We ran PET-OMAD-S (machine-learned potential) on rhombohedral Ti8C5 (space group R-3m) (uniaxial strain ε = +1.5% along [0001]) and found that its mean atomic volume is 12.2 Å^3/atom.
When rhombohedral InAlN2 (space group R3m) is calculated with PET-OMAD-S (machine-learned potential), the mean atomic volume is 12.9 Å^3/atom.
When cubic SnS2O6 (space group Pa-3) is calculated with MACE-MPA-0 (machine-learned potential), the mean atomic volume is 15.5 Å^3/atom.
When monoclinic Ge2ZrTiO8 (space group P2) ((001)-plane biaxial strain: +1.5%) is calculated with r2SCAN, the mean atomic volume is 11.8 Å^3/atom.
Experiment gives unstrained Li2SrNb2O7 (I4/mmm) a volume of 11.76 Å³/atom (diffraction). We ran SevenNet-l3i5 (machine-learned potential) on tetragonal Li2SrNb2O7 (space group I4/mmm) (uniaxial strain ε = +1% along [001]) and found that its mean atomic volume is 12.5 Å^3/atom.
We ran PET-OMAD-S+D3(BJ) (machine-learned potential) on W4SSe7 (space group P3m1) (-1% biaxial strain in the (0001) plane) and found that its mean atomic volume is 18.2 Å^3/atom.
As measured, Pb (Fm-3m) has a volume of 30.32 Å³/atom (diffraction). When Pb (space group Im-3m) is calculated with SevenNet-l3i5 (machine-learned potential), the mean atomic volume is 32.0 Å^3/atom.
When trigonal WMo2S6 (space group P3m1) (uniaxial strain ε = -2% along [11-20]) is calculated with PET-OMAD-S+D3(BJ) (machine-learned potential), the mean atomic volume is 16.1 Å^3/atom.
We ran r2SCAN+D3(BJ) on monoclinic PtPdTe2S2 (space group Pm) and found that its mean atomic volume is 21.1 Å^3/atom.
As measured, unstrained Li4NH (I41/a) has a volume of 9.79 Å³/atom (293 K, diffraction). We ran PBEsol on tetragonal Li4NH (space group I4_1/a) ((100)-plane biaxial strain: +2%) and found that its mean atomic volume is 9.7 Å^3/atom.
We ran r2SCAN on rhombohedral PbZn4SeTe4 (space group R3m) and found that its mean atomic volume is 30.2 Å^3/atom.
When cubic MnRuPtGa (space group F-43m) is calculated with PET-OMat-S (machine-learned potential), the mean atomic volume is 14.2 Å^3/atom.
We ran PET-OMat-S (machine-learned potential) on trigonal TiWCN (space group P3m1) (uniaxial strain ε = -3% along [0001]) and found that its mean atomic volume is 10.1 Å^3/atom.
We ran PBEsol on monoclinic Mg3Cd5O8 (space group Pm) and found that its mean atomic volume is 14.5 Å^3/atom.
We ran PBEsol on FeCo2Ni (space group P4/mmm) (-1% biaxial strain in the (100) plane) and found that its mean atomic volume is 10.5 Å^3/atom.
When trigonal HfZrTaN3 (space group P3m1) (pressure: 10 GPa) is calculated with r2SCAN, the mean atomic volume is 11.0 Å^3/atom.